compound  space group  case  lab value  method  remark  net spin moment [μB/atom]
WV2O6  P42/mnm  (001) surface, 12.9 Å film  -  BEEF-vdW  -  0.4
Ni2V2O7  No. 12  -  -  r2SCAN meta-GGA  -  0.4
Gd2CCl(11-20) surface  No. 166  film thickness 5.5 Å  -  HSE06 hybrid DFT  -  3.8
TlNiO3  Pnma  (100) surface, 5.3 Å film  -  HSE06 hybrid DFT  -  0.2
MnFe4  Fmmm  (010) surface, 7.8 Å film  -  rMS-RPBEl  doubtful  2.1
Ni3Ag5  No. 65  -  -  GGA-PBEsol  -  0.1
CuCoAl  P-62m  -  -  GGA-PBEsol  -  0.2
MnFeAl2  No. 119  -  MnFeAl2 (alloy, Pm-3m): saturation moment per atom = 0.4725 μB (5 K, vibrating sample magnetometry)  r2SCAN meta-GGA  -  1.3
MnAuAg  No. 107  -  -  HSE06 hybrid DFT  -  1.5
Fe(111) surface  No. 225  film thickness 5.9 Å  -  r2SCAN meta-GGA  doubtful  3.0
BaEu3Ti4O10  No. 139  -  -  GGA-PBEsol  -  1.1
MgCo5Ga4(110) surface  No. 123  film thickness 4.1 Å  -  GGA-PBEsol  doubtful  0.6
VSe2  No. 194  atomically thin sheet, 1 layer thick  -  r2SCAN meta-GGA  -  0.4
Ti3Co4Al  Fmmm  -  -  r2SCAN+rVV10  -  0.4
Ir2Co4Pt  Imm2  -  -  OFR2  -  0.8
Mn5FeCo4(110) surface  No. 123  film thickness 4.0 Å  -  GGA-PBEsol  doubtful  1.6
L21 TiCo2Si(110) surface  -  film thickness 8.0 Å  -  vdW-DF2  -  0.2
Mn2Fe3Ni2  C2/m  (100) surface, 9.9 Å film  -  HSE06 hybrid DFT  not the ground state  2.5
CuTa2O6(100) surface  No. 2  film thickness 7.3 Å  -  HSEsol  not the ground state  0.1
CoPt3Ni2(100) surface  No. 12  film thickness 19.4 Å  -  rev-vdW-DF2  -  0.7
B1 NdN  -  -  saturation moment per atom = 1.55 μB (NaCl type, 0 K)  HSEsol  -  1.5
Rh2Ge  -  (100) thin film, about 11 Å thick, with cobalt in place of the outermost rhodium  -  GGA-PBEsol  -  0.2
Li2OsCl6  R-3  -  -  r2SCAN+rVV10  -  0.2
TaMnPt2  No. 139  -  -  GGA-PBEsol  -  0.7
CuSO4  No. 11  atomically thin sheet, 3 monolayers  -  HLE17  not the ground state  0.2
CoNi4(001) surface  No. 87  film thickness 5.2 Å  -  r2SCAN+rVV10  -  1.0
Fe2CoAl  F-43m  (110) surface, 4.0 Å film  -  optB88-vdW  -  1.4
Ti4TaFe5(110) surface  No. 123  film thickness 8.3 Å  -  GGA-PBEsol  doubtful  0.0
LaFeIrSi2  I-4m2  (100) surface, 12.2 Å film  -  r2SCAN meta-GGA  doubtful  0.2
MnFe2PtNi4  Amm2  -  -  r2SCAN meta-GGA  -  1.7
Ti2Cr2CN3(11-20) surface  No. 166  film thickness 7.4 Å  -  HSE06 hybrid DFT  -  0.6
TaNb2Co9  -  (0001) film, about 12 Å thick (on the ordered crystal's own axes)  -  r2SCAN meta-GGA  -  0.5